cubic CdAu2Sc (Fm-3m) by HSE06 -> calculated VBM–CBM gap 0.00 eV
Ca4H6BrCl (C2/m), +0.75% biaxial strain in the (010) plane by HLE16 -> calculated VBM–CBM gap 2.10 eV
Nb3W2V (P4/mmm) by HSE06 -> calculated VBM–CBM gap 0.00 eV
rhombohedral PbCu2GeCl6 (R-3) by HSE06 (remark: doubtful: the cell's symmetry or starting geometry may have kept it from a lower structure) -> calculated VBM–CBM gap 3.20 eV
orthorhombic AuC2N3 (Cmcm), +1.2% biaxial strain in the (001) plane by DD-RSH-CAM (remark: doubtful: the step to a band edge, which was taken from another method's bands, may not hold here) -> calculated VBM–CBM gap 4.84 eV
RbAuO2 (Cmcm) by HSE06 -> calculated VBM–CBM gap 3.24 eV
rock-salt CsF, +2.25% biaxial strain in the (001) plane, other dimensions held by HSE06@PBE -> calculated VBM–CBM gap 7.18 eV [lab value: unstrained CsF (Fm-3m): band gap 9.9 eV]
In3Sc2Au2Zn (P-4m2), on the lattice of Mg3Sc2Au2Zn by HSE06 -> calculated VBM–CBM gap 0.00 eV
tetragonal Hf2GeN4 (I-42d), +2.4% uniaxial strain along [001] by HSE06 -> calculated VBM–CBM gap 2.81 eV
PbSnTe2 (R3m), -1.2% uniaxial strain along [1-100] by r2SCAN+rVV10 -> calculated VBM–CBM gap 0.23 eV
Hf2ZrPtSe7Te (Pm) by SG4 -> calculated VBM–CBM gap 0.00 eV
tetragonal CdAg2GeS4 (I-42m), +1% uniaxial strain along [100] by B3LYP -> calculated VBM–CBM gap 1.91 eV [lab value: unstrained CdAg2GeS4 (Pna21): optical gap 2.32 eV (at an unstated temperature, by diffuse reflectance spectroscopy)]
tetragonal ordered GaTe0.5Se0.5 (P4mm) by r2SCAN -> calculated VBM–CBM gap 0.00 eV [lab value: GaTe0.5Se0.5 (alloy, monoclinic, C2/m): band gap 1.8 eV (nanostructure, photoluminescence)]
PtCu2Al3 (Cmmm) by r2SCAN -> calculated VBM–CBM gap 0.00 eV
tetragonal GaNb2Sb3 (P-4m2) by HSE06 -> calculated VBM–CBM gap 0.00 eV
stannite CdCu2SiTe4, +3% biaxial strain in the (110) plane by HISS+SOC -> calculated VBM–CBM gap 1.13 eV